Calculated properties

| Compound | Symmetry | System | Functional | Remark | Result | observed |
|---|---|---|---|---|---|---|
| Rh2Ni9O12 | No. 12 | - | r²SCAN+U | - | magnetization M 0.00 μB/atom | - |
| KBa3SbTe2 | Cc | - | hybrid DFT (HSE06) | - | calculated band-gap energy 2.21 eV | - |
| SnHfBa3Se4S3 | No. 173 | - | r²SCAN+rVV10 | - | volume per atom 30.9 A^3/atom | - |
| AlCd2Pt5Si7 | No. 15 | - | DFT (r2SCAN) | - | G 35 GPa; modulus of elasticity 96 GPa | - |
| orthorhombic Y2TiO5 | Pnma | Ca on Y's site | the study of a defect (r²SCAN, against HSE06's band edges, with one trapped carrier's self-interaction removed) | - | dopant defect formation energy with EF at the centre of the gap 0.12 eV | - |
| VSrTeO6(10-11) surface | No. 149 | - | DFT (r2SCAN) | may be polar | surface energy σ 0.61 J m-2 | - |
| RbF·H2O | No. 12 | - | DFT (r2SCAN) | - | formation energy per atom -1.79 eV/atom | - |
| Ce2BaO4 | No. 63 | - | DFT (r2SCAN) | - | bulk modulus B 96 GPa | - |
| CsSc10Te12 | P-3 | - | DFT (r2SCAN) | - | bulk modulus B 52 GPa | - |
| V8TlSe14S2 | No. 10 | - | DFT (r2SCAN) | - | formation energy per atom -0.86 eV/atom | - |
| Au3Cu7Pt2Y(011) surface | No. 44 | - | DFT (r2SCAN) | - | surface energy σ 1.32 J m-2 | - |
| TiP-type HfAs | - | - | DFT (r2SCAN) | - | magnetization M 0.00 μB/atom | - |
| RhScCa2O6 | No. 14 | - | DFT (r2SCAN) | - | ρ_calc 4.57 g/cm3; formation energy with respect to competing phases 9 meV per atom; cohesive energy per atom 5.65 eV/atom; density of states at the Fermi energy 0.35 per eV per atom | - |
| Pb2Nb2C | No. 164 | - | DFT (r2SCAN) | - | calculated band-gap energy 0.00 eV | - |
| V5O9 | P-1 | - | r²SCANh | - | formation energy per atom -2.67 eV/atom | formation enthalpy = -3393 kJ/mol, or -2.512 eV/atom (powder, 298.15 K, combustion calorimetry) |
| SnPbKRbBr2Cl4 | No. 11 | Cl-site S | r²SCAN+rVV10, against HSE06's band edges | - | depth of the impurity acceptor level above the top of the valence band 1.46 eV | - |